First-principles data

| Crystal | Symmetry | System | Method | Result | lab value |
|---|---|---|---|---|---|
| cubic KMgBO3 | P213, no. 198 | - | HSE06 hybrid DFT | average volume per atom 13 Å³/atom | volume 13.30 Å³/atom (295 K, diffraction) |
| tetragonal Mg8Pb | I4/mmm, no. 139 | - | r2SCAN meta-GGA | crystal elongation from the Wulff construction 1.01; Wulff shape flatness 1; weighted surface energy of the Wulff shape 0.57 J/m^2; formation energy of a 5-nanometer particle 0.083 eV/atom; equilibrium crystal shape (ECS) sphericity Ψ 0.89; A({001})/A_total from the Wulff construction 3.2 % | - |
| tetragonal Y2Sc2Ga2O | I4/mmm, no. 139 | - | r2SCAN meta-GGA | formation energy -1.5 eV/atom | - |
| monoclinic Y4Se3S2 (201) | C2/m, no. 12 | - | DFT (PBEsol) | vacuum work function 3.5 eV | - |
| stannite Cu2MnGeSe4 (001) | - | slab: large | r2SCAN meta-GGA | DFT-r2SCAN adsorption energy of atomic oxygen 1.98 eV; adsorption energy of OOH calculated with the r²SCAN functional 4.28 eV; ΔE(O*) − ΔE(OOH*) computed with r2SCAN -2.30 eV | - |
| Ni2ZnSb | Fm-3m | - | r2SCAN meta-GGA | net magnetization 0.0 Bohr magnetons per atom | - |
| tetragonal Ba16Hf3Ti12SnO48 | I4mm, no. 107 | - | HSE06 hybrid DFT | calculated band-gap energy (incl. SOC) 3.68 eV; ρ_calc 6.61 g cm⁻³; energy relative to competing phases 9 meV atom⁻¹ | - |
| rhombohedral NbAl31Sb8As24 | R3m, no. 160 | - | r²SCAN+rVV10 | average volume per atom 24 Å³/atom | - |